formula, space group, system, theory, remark, result, lab value
Nb3SnO6, P6_322, -, MACE-MPA-0 (machine-learned potential), -, isotropic shear modulus μ (Hill approximation) 36.76 GPa; Hill Young's modulus EH 101.7 GPa; C11 332.8 GPa; C12 162.4 GPa; C13 68.04 GPa; C33 167.9 GPa, -
Cs2MnF2I4, I4/mmm, -, BEEF-vdW, -, formation energy -1.65 eV atom⁻¹, -
LiS8, Cm, -, r2SCAN+rVV10, -, calculated VBM–CBM gap 0.00 eV, -
Sr3Sb2P, P-62m, in the Ba3Sb2P lattice, DFT-r2SCAN, -, mean nearest-neighbor separation 3.062 Å; mean distance between the strontium site and the 6 closest atoms 3.475 Å, -
Hf2Ni3Si4, P-3m1, -, DFT-PBEsol, -, 589 nm reflectivity 51.81 %; index of refraction at 589 nm 4.118; extinction coefficient k at 589 nm 2.826; index of refraction at 193 nm 1.468; extinction coefficient k at 193 nm 2.690, -
Cr7Te8, C2/m, -, v2-sregTM, -, magnetization M 1.62 μ_B/atom, -
SrCa2WN4, Pmn2_1, -, TASK, -, median energy of optical excitations 7.709 eV, -
FePb4, P4/mcc, in the FeSn4 lattice, DFT-r2SCAN, doubtful, isotropic shear modulus μ (Hill approximation) 17.76 GPa; Hill Young's modulus EH 50.31 GPa; C11 183.8 GPa; C12 90.84 GPa; C13 74.01 GPa; C33 106.9 GPa, -
Ag4Al3, I4mm, +1.2% isotropic strain within the (001) plane, EAM (force field), -, total energy per atom referenced to zero strain 1.273 meV per atom; avg. in-plane stress (+ = tension) 0.968 GPa, -
CsRbCa2P2, P4mm, -, LDA (VWN), -, calculated smallest valence-to-conduction band gap at the same k-point 1.570 eV, -
Mg3P2O8, Cmce, -, DFT-r2SCAN, -, unit cell dimension a 5.884 Å; b-axis lattice constant 10.90 Å; lattice parameter c 7.913 Å; crystallographic density Dx 3.439 g/cm3; mean nearest-neighbor separation 1.650 Å, "Mg3P2O8 (farringtonite, P21/c): density 2.74 g/cm³ (measured specific gravity)"
NpOSe, P4/nmm, "ε_[100] = +2.4%, uniaxial", MACE-MPA-0 (machine-learned potential), -, volume per atom 17.6 Å3/atom, "unstrained NpOSe (P4/nmm): volume 17.31 Å³/atom (100 K, diffraction)"